Calculated properties

tetragonal Ru₂NiGe₂ (I4mm) by MACE-MPA-0 (machine-learned potential) (remark: without LO-TO splitting) → top optical phonon 212 cm-1
GdCoAl5 (P4/mmm) by LDA+U → density of states within about 0.2 eV of the Fermi level 0.270 states/eV per atom, spin polarisation near the Fermi level 0.82 %, largest spin moment on one atom 6.920 μB
rhombohedral HgCd₄Se₂Te₃ (R3m) by HSE06 → calculated band gap 0.76 eV
monoclinic CrBi₄Te₇ (C2/m), under biaxial strain of -1.6% in the (010) plane by HSE06 → largest spin moment on one atom 3.748 μB
trigonal Ga₃As₂Se (P3̄m1) by HSE06 (remark: doubtful: it includes the strain energy of another functional's geometry) → energy of formation -0.19 eV/atom
tetragonal Nb₃Fe₂Au (P4/mmm) by PET-OMat-S (machine-learned potential) → shear modulus (Hill average) 54.88 GPa, Young's modulus (Hill average) 149.6 GPa, elastic constant C11 246.7 GPa, elastic constant C12 139.3 GPa, elastic constant C13 150.5 GPa, elastic constant C33 258.3 GPa
Fe3In2 (R-3m) by MACE-MPA-0 (machine-learned potential) → elastic constant C44 25.46 GPa, Poisson's ratio (Hill average) 0.348, longitudinal speed of sound in a polycrystal 3.891 km/s, transverse speed of sound in a polycrystal 1.881 km/s, elastic Debye temperature 247.9 K
monoclinic NaHgSe (C2/m) by MACE-MPA-0 (machine-learned potential) (remark: doubtful: it relaxed to a cell whose proportions differ from the given one's by over 8%) → bulk modulus 8 GPa
Mg6S2Se3Te (Pm) by GGA-PBEsol → volume 25.9 Å³/atom
wurtzite-stannite Cu₂CdSiS₄ by HSE06 → calculated band gap 2.37 eV; vs observed: band gap 2.45 eV (orthorhombic)
C4Te6 (P21/c) by mBEEF → onset of strong absorption (10 per μm) 1.216 eV, reflectance at 589 nm 31.56 %, refractive index at 589 nm 2.860, extinction coefficient at 589 nm 1.348, refractive index at 193 nm 1.925, extinction coefficient at 193 nm 1.453
orthorhombic Al₃N₂Sb (Immm) by HSE06 → density of states within about 0.2 eV of the Fermi level 0.243 states/eV per atom
RhCu7 (Fm-3m) by HSE06 → calculated band gap 0.00 eV
double perovskite La₂CoPtO₆, AFM, alternating (001) planes by HSE06 → calculated smallest direct gap 3.125 eV, largest spin moment on one atom 2.653 μB; vs observed: La2CoPtO6 (monoclinic double perovskite, P21/c): ordered moment 2.8 μB (for Co, 12 K, neutron powder diffraction)
hexagonal InSeBr (indium selenide bromide) (P6₃mc) by r²SCAN+D4 → energy of formation -0.92 eV/atom
Sc4Sb2GeP (P-3m1) by MACE-MPA-0 (machine-learned potential) → elastic constant C44 60.43 GPa, Poisson's ratio (Hill average) 0.308, longitudinal speed of sound in a polycrystal 4.750 km/s, transverse speed of sound in a polycrystal 2.503 km/s, elastic Debye temperature 295.4 K
tetragonal Ta₂Ni₂AlIn (P4̄m2) by LDA → elastic constant C44 81.67 GPa, Poisson's ratio (Hill average) 0.284, longitudinal speed of sound in a polycrystal 5.269 km/s, transverse speed of sound in a polycrystal 2.893 km/s, elastic Debye temperature 381.3 K
cubic PtN₂ (platinum pernitride) (Pa3̄), uniaxial strain ε = +1% along [001] by GGA-PBEsol → energy relative to the unstrained cell 2.101 meV/atom, uniaxial stress, positive in tension 7.210 GPa
rhombohedral Lu₆MoO₁₂ (R3̄) by MACE-MPA-0+D3(BJ) (machine-learned potential) → lowest optical phonon at the zone centre (negative if imaginary) 79.28 cm⁻¹
hexagonal Mg₃S₂Te (P6₃mc) by ωB97X → calculated band gap 6.74 eV
monoclinic YCuSnS₃ (P2₁/m), under biaxial strain of -1.5% in the (001) plane by GGA-PBEsol → volume 20.3 Å³/atom
In3BSb4 (P4/mmm) by GGA-PBEsol → energy of formation 0.36 eV/atom
Au6Cu2Zn (Fmmm) by GGA-PBEsol → bulk modulus 166 GPa
α-nickel(II) sulfide, under biaxial strain of -2.25% in the (0001) plane by GGA-PBEsol → volume 12.5 Å³/atom; vs observed: unstrained NiS (P63/mmc): volume 13.60 Å³/atom (diffraction)
rhombohedral InAl₄N₂As₃ (R3m) by SevenNet-0 (machine-learned potential) → shear modulus (Hill average) 25.40 GPa, Young's modulus (Hill average) 68.45 GPa, elastic constant C11 101.8 GPa, elastic constant C12 58.37 GPa, elastic constant C13 53.98 GPa, elastic constant C33 142.8 GPa
rhombohedral NiMn₂TiO₆ (R3) by r²SCAN → elastic constant C44 78.54 GPa, largest spin moment on one atom 4.125 μB, Poisson's ratio (Hill average) 0.306, longitudinal speed of sound in a polycrystal 7.704 km/s, transverse speed of sound in a polycrystal 4.075 km/s, elastic Debye temperature 630.1 K
chalcopyrite-type zinc tin antimonide, uniaxial strain ε = +0.8% along [110] by r²SCAN (remark: doubtful: the gap is so narrow that the bands may be crossed or inverted) → calculated smallest direct gap 0.140 eV; vs observed: unstrained ZnSnSb2 (I-42d): band gap 0.4 eV
cubic ordered Sn₀.₅Si₂.₅N₄ (F4̄3m) by GFN1-xTB (tight binding) → calculated band gap 3.01 eV
orthorhombic HfTiNi₂Si₂ (Amm2), ε_biax = +3% in the (001) plane, all other strains zero by LDA → calculated band gap 0.00 eV
rhombohedral InGa₃N₃As (R3m) by GGA-PBEsol → volume 14.7 Å³/atom
orthorhombic Ti₆CuRhPt₄ (Pmmm) by r²SCAN → density 11.40 g/cm³, mean distance to the nearest neighbour 2.722 Å
monoclinic Y₅S₇ (C2/m) by GAM → calculated band gap 0.00 eV